Relaxed structures from a DFT study of Fe on Li's site in LiNbO3 (R3c)

They can include metastable forms and reference structures, such as a clean host or a free molecule. Learned potentials proposed many of the starting structures, and made any amorphous part.

A periodic cell (FeLi15Nb16O48, charge +2, net moment 5 μB), relaxed in DD-RSH-CAM:
80
Lattice="-5.1376 -8.8986 0 -10.2753 0 0 -5.1376 -2.9662 -9.2559" pbc="T T T"
Fe -5.135 -2.961 -9.184
Nb -17.887 -10.354 -8.559
Nb -12.904 -10.313 -8.556
Nb -15.434 -6.016 -8.555
Nb -10.273 -5.929 -8.526
O -9.347 -10.671 -7.759
O -14.832 -4.369 -7.755
O -6.639 -2.765 -7.755
O -12.232 -8.854 -7.665
O -9.257 -7.217 -7.66
O -11.899 -6.175 -7.664
O -6.768 -6.171 -7.673
O -9.668 -4.408 -7.658
O -11.824 -2.774 -7.668
O -14.451 -10.61 -7.643
O -17.369 -8.875 -7.638
O -14.414 -7.214 -7.64
Li -10.263 -8.901 -7.002
Li -12.848 -4.454 -7.005
Li -7.706 -4.44 -7.007
Li -15.408 -8.897 -6.877
Nb -12.831 -7.399 -6.204
Nb -7.723 -7.408 -6.205
Nb -10.271 -2.979 -6.205
Nb -5.137 -2.962 -6.176
O -16.018 -10.349 -5.358
O -10.897 -10.343 -5.35
O -13.856 -8.695 -5.359
O -8.731 -8.707 -5.35
O -16.371 -7.647 -5.351
O -11.221 -7.639 -5.317
O -13.454 -5.883 -5.348
O -8.323 -5.891 -5.326
O -11.287 -4.262 -5.326
O -6.141 -4.263 -5.346
O -13.789 -3.183 -5.34
O -8.649 -3.203 -5.34
Li -17.963 -10.35 -4.671
Li -12.871 -10.374 -4.669
Li -15.395 -5.956 -4.67
Li -10.273 -5.929 -4.672
Nb -15.409 -8.895 -3.916
Nb -10.29 -8.879 -3.909
Nb -7.707 -4.471 -3.911
Nb -12.815 -4.436 -3.911
O -6.764 -9.134 -3.051
O -11.893 -9.126 -3.018
O -14.797 -7.375 -3.047
O -9.668 -7.376 -3.013
O -11.826 -5.735 -3.015
O -6.705 -5.738 -3.011
O -9.328 -4.694 -3.017
O -4.182 -4.692 -3.025
O -12.225 -2.937 -3.012
O -7.102 -2.931 -3.023
O -9.262 -1.294 -3.048
O -4.123 -1.28 -3.023
Li -12.854 -7.417 -2.39
Li -7.691 -7.431 -2.38
Li -10.262 -2.949 -2.382
Li -5.132 -2.964 -2.337
Nb -10.274 -5.926 -1.633
Nb -5.085 -5.892 -1.631
Nb -7.702 -1.542 -1.631
Nb -2.624 -1.452 -1.63
O -13.584 -8.898 -0.713
O -8.33 -8.845 -0.734
O -6.054 -7.315 -0.713
O -11.301 -7.23 -0.728
O -13.778 -6.158 -0.723
O -8.643 -6.167 -0.719
O -10.888 -4.395 -0.727
O -5.737 -4.428 -0.717
O -8.726 -2.789 -0.734
O -3.574 -2.751 -0.719
O -6.109 -1.714 -0.71
O -11.192 -1.582 -0.706
Li -7.668 -4.421 -0.025
Li -2.604 -4.422 -0.021
Li -5.133 -0.039 -0.027

A periodic cell (FeLi15Nb16O48, charge +1, net moment 4 μB), relaxed in DD-RSH-CAM with forces of up to 0.16 eV/Å left:
80
Lattice="-5.1376 -8.8986 0 -10.2753 0 0 -5.1376 -2.9662 -9.2559" pbc="T T T"
Fe -5.144 -2.963 -9.203
Nb -17.909 -10.35 -8.549
Nb -12.898 -10.334 -8.547
Nb -15.418 -6.004 -8.545
Nb -10.273 -5.929 -8.537
O -14.478 -10.598 -7.655
O -9.319 -10.627 -7.708
O -12.232 -8.859 -7.662
O -14.409 -7.242 -7.65
O -9.26 -7.218 -7.664
O -11.897 -6.172 -7.667
O -6.76 -6.172 -7.667
O -14.811 -4.42 -7.7
O -9.666 -4.409 -7.662
O -11.83 -2.77 -7.663
O -6.698 -2.759 -7.694
O -17.347 -8.86 -7.649
Li -10.26 -8.896 -6.986
Li -12.84 -4.458 -6.98
Li -7.713 -4.446 -6.982
Li -15.408 -8.9 -6.894
Nb -12.833 -7.41 -6.217
Nb -7.712 -7.405 -6.217
Nb -10.278 -2.971 -6.216
Nb -5.139 -2.964 -6.205
O -10.889 -10.35 -5.351
O -13.854 -8.7 -5.35
O -8.72 -8.703 -5.354
O -13.454 -5.895 -5.353
O -16.022 -10.347 -5.35
O -16.367 -7.644 -5.342
O -11.219 -7.643 -5.336
O -8.32 -5.889 -5.345
O -11.29 -4.26 -5.344
O -6.143 -4.256 -5.348
O -13.797 -3.19 -5.343
O -8.657 -3.195 -5.344
Li -17.971 -10.357 -4.665
Li -12.86 -10.377 -4.66
Li -15.396 -5.945 -4.661
Li -10.272 -5.925 -4.662
Nb -15.409 -8.894 -3.912
Nb -10.278 -8.889 -3.917
Nb -7.704 -4.456 -3.915
Nb -12.831 -4.441 -3.916
O -11.89 -9.131 -3.037
O -6.76 -9.132 -3.04
O -14.797 -7.377 -3.038
O -9.663 -7.378 -3.023
O -11.831 -5.738 -3.025
O -6.704 -5.735 -3.03
O -9.331 -4.688 -3.029
O -4.186 -4.681 -3.042
O -12.228 -2.937 -3.029
O -7.092 -2.935 -3.036
O -9.264 -1.29 -3.038
O -4.13 -1.287 -3.039
Li -12.846 -7.406 -2.37
Li -7.706 -7.426 -2.369
Li -10.257 -2.964 -2.372
Li -5.134 -2.965 -2.343
Nb -10.275 -5.926 -1.624
Nb -5.116 -5.9 -1.62
Nb -7.693 -1.509 -1.62
Nb -2.603 -1.474 -1.621
O -13.466 -8.876 -0.731
O -8.319 -8.856 -0.731
O -11.289 -7.222 -0.723
O -6.13 -7.218 -0.729
O -13.789 -6.159 -0.721
O -8.657 -6.16 -0.714
O -10.887 -4.41 -0.722
O -5.743 -4.408 -0.726
O -8.722 -2.774 -0.731
O -3.585 -2.766 -0.726
O -11.234 -1.691 -0.717
O -6.09 -1.716 -0.718
Li -7.678 -4.427 -0.03
Li -2.595 -4.43 -0.028
Li -5.131 -0.025 -0.03

A periodic cell (FeLi15Nb16O48, net moment 3 μB), relaxed in DD-RSH-CAM with forces of up to 0.15 eV/Å left:
80
Lattice="-5.1376 -8.8986 0 -10.2753 0 0 -5.1376 -2.9662 -9.2559" pbc="T T T"
Li -15.387 -11.838 -9.242
Fe -5.147 -2.989 -9.18
Nb -12.824 -10.313 -8.616
Nb -17.928 -10.348 -8.538
Nb -15.412 -5.992 -8.543
Nb -10.272 -5.936 -8.533
O -9.309 -10.588 -7.683
O -12.193 -8.855 -7.657
O -14.408 -7.261 -7.671
O -9.254 -7.23 -7.665
O -11.905 -6.179 -7.676
O -6.756 -6.168 -7.657
O -14.77 -4.462 -7.674
O -6.594 -2.852 -7.65
O -11.858 -2.777 -7.666
O -14.524 -10.692 -7.633
O -17.34 -8.853 -7.642
O -9.662 -4.45 -7.645
Li -15.378 -8.943 -6.954
Li -10.264 -8.894 -6.963
Li -12.815 -4.451 -6.958
Li -7.699 -4.432 -6.961
Nb -10.233 -2.904 -6.259
Nb -12.836 -7.425 -6.231
Nb -7.708 -7.403 -6.215
Nb -5.191 -2.965 -6.211
O -13.853 -8.714 -5.359
O -13.459 -5.911 -5.376
O -11.303 -4.247 -5.375
O -13.796 -3.195 -5.359
O -16.033 -10.33 -5.332
O -10.902 -10.344 -5.331
O -8.721 -8.701 -5.35
O -16.366 -7.632 -5.336
O -11.222 -7.645 -5.331
O -8.321 -5.886 -5.345
O -6.138 -4.272 -5.304
O -8.648 -3.193 -5.322
Li -17.985 -10.372 -4.673
Li -12.857 -10.376 -4.653
Li -10.293 -5.897 -4.664
Li -15.392 -5.932 -4.649
Nb -12.81 -4.416 -3.976
Nb -15.414 -8.896 -3.917
Nb -10.283 -8.878 -3.911
Nb -7.716 -4.45 -3.908
O -14.788 -7.376 -3.055
O -11.838 -5.732 -3.059
O -4.181 -4.691 -3.067
O -11.894 -9.124 -3.02
O -6.759 -9.129 -3.038
O -9.659 -7.38 -3.023
O -6.716 -5.734 -3.027
O -9.343 -4.677 -3.031
O -12.237 -2.922 -3.041
O -7.098 -2.926 -3.019
O -9.265 -1.284 -3.032
O -4.134 -1.289 -3.038
Li -12.836 -7.376 -2.372
Li -10.275 -2.955 -2.353
Li -5.133 -2.976 -2.352
Li -7.691 -7.412 -2.34
Nb -10.299 -5.918 -1.622
Nb -5.094 -5.894 -1.642
Nb -7.696 -1.506 -1.61
Nb -2.603 -1.476 -1.625
O -6.111 -7.228 -0.784
O -13.526 -8.888 -0.708
O -8.315 -8.855 -0.742
O -11.316 -7.233 -0.744
O -13.776 -6.149 -0.726
O -8.723 -6.115 -0.69
O -10.924 -4.402 -0.728
O -5.741 -4.404 -0.743
O -8.723 -2.782 -0.737
O -3.593 -2.766 -0.731
O -11.239 -1.723 -0.733
O -6.1 -1.698 -0.704
Li -7.693 -4.439 -0.018
Li -2.583 -4.427 -0.024

A periodic cell (FeLi15Nb16O48, charge -1, net moment 2 μB), relaxed in DD-RSH-CAM with forces of up to 0.15 eV/Å left:
80
Lattice="-5.1376 -8.8986 0 -10.2753 0 0 -5.1376 -2.9662 -9.2559" pbc="T T T"
Li -15.393 -11.821 -9.236
Li -17.962 -7.445 -9.239
Fe -5.127 -2.97 -9.156
Nb -17.949 -10.429 -8.601
Nb -12.817 -10.313 -8.612
Nb -15.412 -5.983 -8.544
Nb -10.276 -5.93 -8.531
O -14.411 -7.266 -7.668
O -11.915 -6.176 -7.677
O -6.746 -6.139 -7.664
O -14.756 -4.464 -7.681
O -9.663 -4.441 -7.651
O -11.862 -2.809 -7.658
O -14.538 -10.682 -7.631
O -9.412 -10.599 -7.579
O -12.195 -8.853 -7.644
O -17.387 -8.776 -7.605
O -9.286 -7.214 -7.645
O -6.631 -2.876 -7.642
Li -15.436 -8.938 -7.022
Li -10.263 -8.895 -6.943
Li -12.818 -4.448 -6.94
Li -7.693 -4.448 -6.942
Nb -7.668 -7.477 -6.253
Nb -10.248 -2.89 -6.267
Nb -12.838 -7.429 -6.227
Nb -5.17 -2.898 -6.231
O -13.847 -8.719 -5.352
O -13.463 -5.919 -5.37
O -8.298 -5.876 -5.366
O -11.315 -4.254 -5.365
O -16.055 -10.329 -5.331
O -10.932 -10.332 -5.283
O -8.724 -8.696 -5.315
O -16.347 -7.625 -5.313
O -11.218 -7.643 -5.331
O -6.142 -4.251 -5.312
O -13.807 -3.199 -5.33
O -8.669 -3.183 -5.335
Li -7.724 -10.38 -4.669
Li -15.398 -5.896 -4.658
Li -10.255 -5.895 -4.686
Li -7.722 -1.496 -4.645
Nb -7.697 -4.485 -3.973
Nb -12.802 -4.417 -3.977
Nb -15.416 -8.89 -3.923
Nb -10.28 -8.88 -3.904
O -11.837 -5.729 -3.055
O -9.323 -4.669 -3.06
O -4.176 -4.697 -3.061
O -9.272 -1.294 -3.053
O -11.894 -9.103 -3.008
O -6.756 -9.125 -3.029
O -14.779 -7.387 -3.044
O -9.65 -7.37 -3.028
O -6.696 -5.738 -3.033
O -12.235 -2.923 -3.034
O -7.107 -2.923 -3.038
O -4.132 -1.287 -3.025
Li -10.262 -2.979 -2.355
Li -5.138 -2.984 -2.379
Li -12.831 -7.386 -2.347
Li -7.689 -7.401 -2.348
Nb -5.095 -5.886 -1.651
Nb -10.276 -5.908 -1.631
Nb -7.695 -1.542 -1.642
Nb -2.599 -1.481 -1.616
O -13.537 -8.904 -0.752
O -6.104 -7.224 -0.781
O -8.322 -8.853 -0.744
O -11.238 -7.201 -0.727
O -13.773 -6.161 -0.735
O -8.683 -6.099 -0.717
O -10.911 -4.385 -0.735
O -5.739 -4.408 -0.741
O -8.726 -2.799 -0.742
O -3.584 -2.767 -0.722
O -11.232 -1.706 -0.728
O -6.104 -1.705 -0.717
Li -7.704 -4.441 -0.018

A periodic cell (FeLi15Nb16O48, charge -3, net moment 2 μB), relaxed in DD-RSH-CAM:
80
Lattice="-5.1376 -8.8986 0 -10.2753 0 0 -5.1376 -2.9662 -9.2559" pbc="T T T"
Fe -15.388 -2.997 -9.186
Nb -12.826 -10.338 -8.666
Nb -17.905 -10.406 -8.603
Nb -15.375 -6.031 -8.638
Nb -10.261 -5.965 -8.59
O -14.408 -7.276 -7.654
O -9.277 -7.239 -7.657
O -6.765 -6.171 -7.651
O -6.618 -2.855 -7.657
O -14.539 -10.635 -7.598
O -9.33 -10.581 -7.648
O -17.394 -8.889 -7.58
O -12.227 -8.867 -7.619
O -11.926 -6.165 -7.644
O -14.819 -4.457 -7.606
O -9.701 -4.441 -7.577
O -11.86 -2.808 -7.648
Li -15.399 -8.953 -6.966
Li -10.256 -8.921 -6.985
Li -12.852 -4.465 -6.982
Li -7.686 -4.462 -6.996
Nb -12.814 -7.413 -6.286
Nb -7.647 -7.401 -6.308
Nb -5.14 -2.969 -6.29
Nb -10.201 -2.933 -6.307
O -16.039 -10.328 -5.322
O -10.908 -10.33 -5.331
O -13.855 -8.676 -5.307
O -8.731 -8.625 -5.266
O -16.347 -7.622 -5.338
O -11.228 -7.62 -5.331
O -13.473 -5.893 -5.348
O -8.328 -5.87 -5.335
O -11.301 -4.208 -5.283
O -13.786 -3.186 -5.342
O -8.639 -3.168 -5.322
O -6.142 -4.207 -5.244
Li -17.966 -10.371 -4.704
Li -12.822 -10.378 -4.665
Li -15.384 -5.919 -4.664
Li -10.256 -5.903 -4.683
Nb -15.404 -8.925 -3.967
Nb -10.248 -8.935 -4.008
Nb -12.81 -4.457 -4.017
Nb -7.694 -4.515 -3.996
O -11.923 -9.14 -3.01
O -6.77 -9.11 -3.029
O -14.807 -7.383 -3.021
O -9.722 -7.403 -2.952
O -11.871 -5.752 -3.04
O -6.718 -5.762 -3.025
O -9.369 -4.68 -3.028
O -4.216 -4.671 -3.035
O -12.284 -2.942 -2.974
O -9.296 -1.295 -3.02
O -4.143 -1.312 -3.03
O -7.155 -2.953 -2.941
Li -12.833 -7.426 -2.371
Li -7.7 -7.437 -2.363
Li -10.28 -2.992 -2.357
Li -5.149 -3.001 -2.374
Nb -10.235 -5.923 -1.72
Nb -5.069 -5.895 -1.682
Nb -7.629 -1.503 -1.708
Nb -2.572 -1.485 -1.683
O -13.519 -8.839 -0.694
O -8.328 -8.828 -0.728
O -11.315 -7.169 -0.652
O -6.093 -7.216 -0.745
O -13.778 -6.115 -0.714
O -8.684 -6.093 -0.722
O -10.919 -4.382 -0.715
O -5.759 -4.405 -0.719
O -8.742 -2.713 -0.657
O -11.236 -1.699 -0.733
O -6.082 -1.692 -0.695
O -3.592 -2.703 -0.648
Li -7.683 -4.421 -0.051
Li -10.233 -8.861 -0.014
Li -12.811 -4.431 -0.045

A periodic cell (FeLi15Nb16O48, charge -2, net moment 1 μB), relaxed in DD-RSH-CAM with forces of up to 0.12 eV/Å left:
80
Lattice="-5.1376 -8.8986 0 -10.2753 0 0 -5.1376 -2.9662 -9.2559" pbc="T T T"
Li -15.371 -11.847 -9.252
Li -17.963 -7.426 -9.246
Fe -5.127 -2.955 -9.162
Nb -12.828 -10.354 -8.668
Nb -17.948 -10.423 -8.603
Nb -10.251 -5.966 -8.588
Nb -15.415 -5.978 -8.542
O -14.431 -7.26 -7.659
O -11.923 -6.171 -7.655
O -6.752 -6.136 -7.662
O -14.752 -4.463 -7.68
O -11.878 -2.805 -7.652
O -14.549 -10.631 -7.61
O -9.413 -10.593 -7.577
O -12.242 -8.865 -7.625
O -17.378 -8.777 -7.601
O -9.28 -7.223 -7.64
O -9.71 -4.429 -7.606
O -6.632 -2.885 -7.644
Li -15.428 -8.942 -7.007
Li -10.283 -8.908 -6.965
Li -7.71 -4.459 -6.958
Li -12.807 -4.457 -6.943
Nb -7.678 -7.483 -6.252
Nb -12.796 -7.42 -6.283
Nb -10.209 -2.918 -6.317
Nb -5.178 -2.894 -6.231
O -13.459 -5.899 -5.352
O -8.306 -5.88 -5.363
O -16.042 -10.325 -5.325
O -10.946 -10.329 -5.29
O -13.855 -8.664 -5.311
O -8.719 -8.709 -5.312
O -16.359 -7.611 -5.313
O -11.206 -7.638 -5.336
O -6.141 -4.261 -5.312
O -11.317 -4.201 -5.304
O -13.821 -3.193 -5.333
O -8.646 -3.183 -5.343
Li -12.862 -10.373 -4.655
Li -15.383 -5.914 -4.662
Li -10.251 -5.88 -4.689
Li -12.833 -1.512 -4.68
Nb -15.398 -8.927 -3.977
Nb -12.805 -4.467 -4.019
Nb -7.696 -4.485 -3.974
Nb -10.282 -8.876 -3.902
O -9.329 -4.665 -3.066
O -9.264 -1.309 -3.052
O -11.898 -9.098 -3.01
O -6.757 -9.121 -3.021
O -14.814 -7.387 -3.014
O -9.645 -7.37 -3.028
O -11.832 -5.747 -3.044
O -6.715 -5.738 -3.027
O -4.204 -4.682 -3.035
O -12.294 -2.938 -2.986
O -7.099 -2.925 -3.035
O -4.153 -1.282 -3.021
Li -12.853 -7.405 -2.357
Li -10.293 -2.986 -2.37
Li -5.123 -2.993 -2.367
Li -7.666 -7.416 -2.34
Nb -5.061 -5.898 -1.691
Nb -2.547 -1.482 -1.677
Nb -10.281 -5.911 -1.631
Nb -7.704 -1.55 -1.643
O -13.539 -8.904 -0.754
O -8.319 -8.826 -0.73
O -11.224 -7.21 -0.716
O -6.095 -7.199 -0.744
O -13.749 -6.159 -0.735
O -8.677 -6.081 -0.73
O -10.915 -4.386 -0.735
O -5.736 -4.404 -0.722
O -8.715 -2.811 -0.736
O -3.598 -2.696 -0.652
O -11.206 -1.713 -0.733
O -6.117 -1.695 -0.715
Li -7.674 -4.457 -0.026

A periodic cell (FeLi15Nb16O48, charge +5, net moment 4 μB), relaxed in DD-RSH-CAM with forces of up to 0.16 eV/Å left:
80
Lattice="-5.1376 -8.8986 0 -10.2753 0 0 -5.1376 -2.9662 -9.2559" pbc="T T T"
Li -7.759 -7.402 -9.247
Nb -17.666 -10.347 -8.689
Nb -13.02 -10.176 -8.674
Nb -15.483 -6 -8.598
Nb -10.299 -6.019 -8.57
O -9.316 -10.797 -7.778
O -14.924 -4.218 -7.77
O -17.35 -8.884 -7.657
O -12.261 -8.86 -7.651
O -9.259 -7.232 -7.652
O -11.884 -6.173 -7.65
O -6.764 -6.178 -7.656
O -9.632 -4.428 -7.675
O -11.814 -2.799 -7.68
O -14.476 -10.566 -7.623
O -14.396 -7.118 -7.645
O -6.793 -2.818 -7.559
Li -12.808 -4.444 -7
Li -15.344 -8.727 -6.918
Li -7.724 -4.587 -6.947
Li -10.419 -8.732 -6.804
Nb -10.162 -3.163 -6.348
Nb -7.732 -7.455 -6.206
Nb -12.866 -7.38 -6.189
Nb -5.134 -3.049 -6.089
O -10.891 -10.374 -5.397
O -13.914 -8.677 -5.373
O -8.761 -8.726 -5.361
O -16.367 -7.744 -5.362
O -8.618 -3.232 -5.363
O -16.135 -10.427 -5.276
O -11.232 -7.656 -5.331
O -13.442 -5.866 -5.317
O -8.288 -5.918 -5.321
O -11.246 -4.236 -5.322
O -13.765 -3.197 -5.29
O -6.101 -4.349 -5.244
Li -10.257 -5.967 -4.783
Li -12.932 -10.366 -4.709
Li -7.775 -10.334 -4.63
Li -15.355 -5.986 -4.632
Nb -10.299 -8.871 -3.904
Nb -15.409 -8.843 -3.877
Nb -7.657 -4.509 -3.893
Nb -12.839 -4.395 -3.891
O -9.273 -1.289 -3.078
O -11.903 -9.138 -3.041
O -6.75 -9.108 -3.018
O -9.67 -7.363 -3.025
O -14.79 -7.346 -2.991
O -11.836 -5.741 -2.985
O -9.341 -4.673 -3.018
O -4.16 -4.699 -2.965
O -7.093 -2.959 -3.017
O -12.208 -2.916 -3.004
O -4.112 -1.267 -3.019
O -6.718 -5.768 -2.946
Li -7.709 -7.458 -2.48
Li -12.857 -7.45 -2.46
Li -10.257 -2.874 -2.472
Li -5.114 -2.956 -2.314
Nb -10.299 -5.819 -1.773
Nb -7.667 -1.562 -1.666
Nb -5.074 -5.916 -1.585
Nb -2.641 -1.439 -1.624
O -11.203 -7.252 -0.751
O -13.519 -8.859 -0.75
O -8.319 -8.82 -0.712
O -13.789 -6.181 -0.655
O -8.657 -6.084 -0.713
O -10.902 -4.375 -0.706
O -5.745 -4.42 -0.693
O -8.743 -2.724 -0.724
O -3.575 -2.743 -0.717
O -6.095 -1.733 -0.727
O -11.194 -1.55 -0.691
O -6.039 -7.337 -0.608
Li -5.079 -0.113 -0.155
Fe -10.173 -0.024 -0.073
Li -7.727 -4.324 -0.002

A periodic cell (FeLi15Nb16O48, charge +3, net moment 2 μB), relaxed in DD-RSH-CAM with forces of up to 0.24 eV/Å left:
80
Lattice="-5.1376 -8.8986 0 -10.2753 0 0 -5.1376 -2.9662 -9.2559" pbc="T T T"
Fe -5.132 -2.938 -8.999
Nb -17.85 -10.371 -8.607
Nb -12.903 -10.291 -8.594
Nb -15.476 -6.035 -8.616
Nb -10.273 -5.927 -8.534
O -9.408 -10.697 -7.802
O -14.842 -4.267 -7.828
O -6.585 -2.804 -7.791
O -12.239 -8.851 -7.674
O -9.254 -7.213 -7.664
O -11.896 -6.175 -7.668
O -6.77 -6.168 -7.677
O -9.672 -4.407 -7.661
O -11.819 -2.775 -7.672
O -14.406 -10.629 -7.642
O -17.408 -8.904 -7.642
O -14.423 -7.146 -7.645
Li -10.286 -8.871 -7.011
Li -7.722 -4.47 -7.014
Li -12.816 -4.447 -7.02
Li -15.411 -8.892 -6.859
Nb -12.833 -7.38 -6.203
Nb -7.742 -7.417 -6.2
Nb -10.254 -2.989 -6.198
Nb -5.143 -2.958 -6.129
O -16.001 -10.353 -5.366
O -13.868 -8.678 -5.373
O -16.38 -7.665 -5.363
O -10.926 -10.349 -5.323
O -8.755 -8.713 -5.349
O -11.232 -7.639 -5.313
O -13.45 -5.86 -5.346
O -8.317 -5.899 -5.315
O -11.282 -4.258 -5.314
O -6.118 -4.285 -5.32
O -13.785 -3.159 -5.325
O -8.634 -3.222 -5.337
Li -12.906 -10.371 -4.665
Li -17.949 -10.326 -4.673
Li -15.382 -5.992 -4.684
Li -10.271 -5.934 -4.7
Nb -15.412 -8.895 -3.926
Nb -10.308 -8.893 -3.893
Nb -7.686 -4.482 -3.891
Nb -12.806 -4.42 -3.902
O -6.772 -9.14 -3.071
O -14.799 -7.367 -3.067
O -9.254 -1.296 -3.066
O -11.911 -9.114 -2.992
O -9.68 -7.368 -3.009
O -6.714 -5.764 -2.973
O -11.822 -5.726 -3.005
O -9.326 -4.701 -3.005
O -4.171 -4.698 -2.998
O -12.213 -2.931 -2.992
O -7.112 -2.943 -3.004
O -4.129 -1.263 -3.003
Li -7.724 -7.463 -2.455
Li -12.864 -7.392 -2.451
Li -10.234 -2.95 -2.444
Li -5.134 -2.949 -2.312
Nb -10.263 -5.931 -1.669
Nb -5.056 -5.906 -1.64
Nb -7.737 -1.529 -1.619
Nb -2.591 -1.431 -1.614
O -8.326 -8.818 -0.758
O -8.743 -2.798 -0.755
O -11.294 -7.245 -0.731
O -13.753 -6.169 -0.746
O -8.626 -6.165 -0.723
O -5.721 -4.465 -0.706
O -10.9 -4.393 -0.729
O -3.565 -2.725 -0.716
O -6.139 -1.72 -0.707
O -11.162 -1.486 -0.653
O -13.688 -8.92 -0.649
O -5.941 -7.435 -0.627
Li -7.658 -4.393 -0.032
Li -2.639 -4.429 -0.025
Li -5.113 -0.069 -0.038

A periodic cell (FeLi15Nb16O48, charge +3, net moment 4 μB), relaxed in DD-RSH-CAM with forces of up to 0.13 eV/Å left:
80
Lattice="-5.1376 -8.8986 0 -10.2753 0 0 -5.1376 -2.9662 -9.2559" pbc="T T T"
Li -10.258 -3.024 -9.252
Fe -10.335 -11.83 -9.218
Nb -15.476 -6.218 -8.718
Nb -17.889 -10.368 -8.559
Nb -12.907 -10.304 -8.551
Nb -10.264 -5.912 -8.527
O -6.62 -2.759 -7.759
O -9.357 -10.715 -7.738
O -12.22 -8.856 -7.662
O -14.399 -7.256 -7.69
O -9.225 -7.202 -7.675
O -11.884 -6.177 -7.656
O -6.705 -6.131 -7.666
O -14.847 -4.42 -7.698
O -9.662 -4.398 -7.658
O -11.827 -2.778 -7.66
O -14.455 -10.614 -7.641
O -17.383 -8.878 -7.649
Li -10.256 -8.827 -7.023
Li -7.689 -4.432 -6.999
Li -12.689 -4.473 -6.864
Li -15.413 -8.909 -6.82
Nb -12.835 -7.391 -6.206
Nb -7.719 -7.404 -6.203
Nb -10.258 -2.959 -6.204
Nb -5.132 -2.871 -6.134
O -16.012 -10.336 -5.359
O -13.865 -8.684 -5.364
O -16.364 -7.652 -5.356
O -13.454 -5.865 -5.366
O -6.123 -4.22 -5.374
O -10.943 -10.293 -5.297
O -8.735 -8.688 -5.349
O -11.228 -7.63 -5.309
O -8.304 -5.873 -5.336
O -11.298 -4.249 -5.34
O -8.65 -3.196 -5.327
O -13.793 -3.143 -5.32
Li -15.384 -5.944 -4.694
Li -10.272 -5.904 -4.72
Li -12.923 -10.366 -4.634
Li -17.943 -10.323 -4.649
Nb -15.407 -8.881 -3.918
Nb -10.316 -8.898 -3.909
Nb -7.709 -4.463 -3.912
Nb -12.812 -4.433 -3.902
O -9.247 -1.281 -3.054
O -11.892 -9.096 -2.973
O -6.757 -9.138 -3.048
O -14.798 -7.369 -3.047
O -9.635 -7.364 -3.018
O -11.822 -5.746 -3.034
O -6.694 -5.73 -3.026
O -9.32 -4.689 -3.014
O -4.177 -4.69 -3.016
O -12.219 -2.935 -3.012
O -7.11 -2.918 -3.008
O -4.131 -1.263 -3.021
Li -10.246 -2.945 -2.5
Li -12.881 -7.393 -2.409
Li -7.646 -7.44 -2.405
Li -5.136 -2.956 -2.31
Nb -10.249 -6.04 -1.699
Nb -5.094 -5.877 -1.644
Nb -7.707 -1.542 -1.623
Nb -2.615 -1.457 -1.623
O -10.96 -4.463 -0.754
O -13.631 -8.94 -0.66
O -8.318 -8.858 -0.723
O -11.309 -7.259 -0.738
O -6.082 -7.311 -0.73
O -13.8 -6.195 -0.718
O -8.66 -6.172 -0.713
O -5.736 -4.424 -0.712
O -8.745 -2.794 -0.714
O -3.584 -2.752 -0.729
O -6.115 -1.713 -0.706
O -11.182 -1.591 -0.695
Li -2.702 -4.468 -0.028
Li -7.636 -4.414 -0.002

A periodic cell (FeLi15Nb16O48, charge -1, net moment 4 μB), relaxed in DD-RSH-CAM with forces of up to 0.15 eV/Å left:
80
Lattice="-5.1376 -8.8986 0 -10.2753 0 0 -5.1376 -2.9662 -9.2559" pbc="T T T"
Li -15.386 -11.813 -9.239
Fe -10.272 -11.819 -9.191
Nb -17.908 -10.4 -8.583
Nb -12.828 -10.308 -8.601
Nb -15.403 -6.026 -8.613
Nb -10.275 -5.927 -8.533
O -9.33 -10.595 -7.672
O -14.4 -7.25 -7.665
O -9.269 -7.228 -7.665
O -11.906 -6.172 -7.677
O -14.823 -4.399 -7.708
O -11.855 -2.805 -7.656
O -14.545 -10.683 -7.62
O -17.387 -8.879 -7.606
O -12.194 -8.85 -7.644
O -6.758 -6.166 -7.641
O -9.656 -4.449 -7.634
O -6.667 -2.839 -7.585
Li -15.403 -8.948 -6.981
Li -10.242 -8.898 -6.967
Li -7.69 -4.451 -6.968
Li -12.861 -4.45 -6.964
Nb -7.66 -7.401 -6.276
Nb -5.192 -2.974 -6.256
Nb -10.238 -2.901 -6.252
Nb -12.843 -7.427 -6.226
O -13.85 -8.723 -5.354
O -13.475 -5.912 -5.376
O -11.309 -4.257 -5.357
O -13.802 -3.211 -5.356
O -16.05 -10.336 -5.327
O -10.897 -10.345 -5.324
O -8.74 -8.645 -5.297
O -16.352 -7.64 -5.339
O -11.232 -7.63 -5.326
O -8.323 -5.878 -5.33
O -6.136 -4.26 -5.281
O -8.662 -3.186 -5.313
Li -7.723 -10.365 -4.683
Li -15.389 -5.92 -4.654
Li -10.277 -5.911 -4.689
Li -7.698 -1.492 -4.648
Nb -10.248 -8.913 -3.961
Nb -7.708 -4.5 -3.957
Nb -12.807 -4.409 -3.986
Nb -15.416 -8.896 -3.914
O -11.857 -5.725 -3.056
O -4.194 -4.697 -3.059
O -11.901 -9.137 -3.024
O -6.762 -9.12 -3.032
O -14.781 -7.383 -3.048
O -9.707 -7.403 -2.967
O -6.717 -5.757 -3.02
O -9.351 -4.675 -3.025
O -12.237 -2.924 -3.038
O -7.124 -2.939 -2.993
O -9.278 -1.287 -3.036
O -4.12 -1.305 -3.036
Li -12.818 -7.416 -2.359
Li -5.14 -2.982 -2.373
Li -7.696 -7.43 -2.339
Li -10.254 -2.968 -2.346
Nb -10.248 -5.915 -1.688
Nb -5.084 -5.876 -1.653
Nb -7.646 -1.508 -1.666
Nb -2.602 -1.484 -1.619
O -6.091 -7.255 -0.765
O -13.458 -8.862 -0.728
O -8.318 -8.857 -0.736
O -11.327 -7.165 -0.667
O -13.794 -6.134 -0.721
O -8.698 -6.113 -0.709
O -10.914 -4.363 -0.709
O -5.754 -4.415 -0.736
O -3.578 -2.779 -0.721
O -8.722 -2.741 -0.705
O -11.234 -1.681 -0.74
O -6.069 -1.709 -0.709
Li -12.828 -4.456 -0.02
Li -7.689 -4.423 -0.027
